Computed values

| compound | symmetry | case | theory | remark | calculated smallest direct gap [eV] | expt. |
|---|---|---|---|---|---|---|
| cubic ordered AlSb0.75P0.25 | No. 215 | - | DFT-PBEsol | - | 0.882 | - |
| tetragonal BaTiO3 | - | +1% biaxial strain in the (100) plane, other dimensions held | GW (G₀W₀@PBE) | - | 3.839 | unstrained BaTiO3 (P4mm): smallest direct gap 3.05 eV (298 K, optical absorption) |
| orthorhombic NaZnHCl2 | No. 47 | at 5 GPa | HSE06@PBE | - | 4.799 | - |
| orthorhombic Cd3BeZnSeTe4 | No. 21 | - | DFT-r2SCAN | - | 1.405 | - |
| orthorhombic ordered CdSe0.5S0.5 | No. 31 | +1.5% biaxial strain in the (001) plane, other dimensions held | LDA (VWN) | - | 0.344 | - |
| 8H-SiC | - | +0.75% uniaxial strain along [11-20] | DFT-HSE06 | - | 3.848 | unstrained SiC (3C, F-43m): smallest direct gap 6.0 eV (298 K) |
| trigonal ordered Al0.5Ga0.5Sb | No. 156 | - | GW (G₀W₀@PBE) | - | 0.740 | - |
| tetragonal In2MoO6 | No. 136 | on the lattice of Ga2MoO6 | WC | - | 1.450 | - |
| cinnabar-type HgSe | - | - | DFT-HSE06 | - | 1.319 | HgSe (F-43m): band gap 0.0 eV (zero-gap material) |
| monoclinic ordered Ge0.75Si0.25 | No. 12 | - | DFT (LDA) | doubtful: the gap is so narrow that the bands may be crossed or inverted | 0.245 | - |
| orthorhombic ZrSi2O6 | No. 21 | +2% uniaxial strain along [100], other dimensions held | HSE06@PBE | - | 6.895 | - |
| monoclinic BAl3N4 | No. 8 | - | HSE03 | - | 5.076 | - |
| Ba2ZrSnO6 | P4/mmm | - | DFT-PBE | - | 2.270 | BaZr0.5Sn0.5O3 (alloy, Pm-3m): band gap 4.2 eV (UV-vis diffuse reflectance at room temperature) |
| ilmenite-type KSbO3 | - | - | DFT-HSE06 | - | 4.777 | - |
| trigonal ordered AlAs0.5Sb0.5 | No. 156 | on the lattice of Ga2AsSb | PBEsol0 | - | 1.605 | - |
| α-cristobalite-like CO2 | No. 92 | -2.4% biaxial strain in the (001) plane | GW (G₀W₀@PBE) | - | 9.870 | - |
| B1 RbCl | - | - | DFT-PBEsol | - | 4.734 | band gap 8.5 eV (rock salt, mostly low-temperature values) |
| monoclinic HfGeSi2O8 | No. 12 | - | HSE06@PBE | - | 5.205 | - |
| hexagonal Al2B2N3P | No. 187 | - | DFT-HSE06 | - | 0.869 | - |
| GeSSe | - | two-dimensional crystal, on the lattice of SnSSe | DFT-PBE | - | 0.648 | - |
| K2AgSbCl6 | Fm-3m | - | DFT-PBE | - | 2.343 | - |
| tetragonal Pb2ZrHfO6 | No. 123 | - | HSE06@PBE | - | 3.512 | - |
| trigonal ordered Cd0.5Hg0.5S | No. 156 | -0.75% biaxial strain in the (0001) plane | PBE0@PBE | - | 1.866 | - |
| trigonal YScInN3 | No. 156 | - | HSE03 | - | 2.951 | - |
| high quartz (SiO2) | - | -2.4% uniaxial strain along [1-100] | HSE06@PBE | - | 7.585 | unstrained SiO2 (P42/mnm): optical gap 8.75 eV (single crystal, 290 K, optical absorption threshold) |
| cubic PbTiO3 | - | - | HSEsol | - | 2.718 | - |
| CuAu-I Ga0.5Al0.5As | - | - | PBE+D3(BJ) | - | 0.852 | - |
| chalcopyrite ZnGeAs2 | I-42d | -1% biaxial strain in the (110) plane | HSE06@PBE | - | 0.976 | unstrained ZnGeAs2 (chalcopyrite, I-42d): band gap 1.16 eV |
| GeCSe4 | Cc | +3.38% shear strain between [100] and [010] | DFT-PBE | - | 1.194 | - |
| monoclinic GeSiN2O | No. 8 | +2% biaxial strain in the (001) plane, other dimensions held | DFT-PBEsol | - | 3.289 | - |
| trigonal ordered CdS0.75Se0.25 | No. 156 | - | r²SCAN+D3(BJ)-ATM | - | 1.248 | - |
| layered LiCoO2 | No. 166 | - | HSE03 | - | 4.007 | - |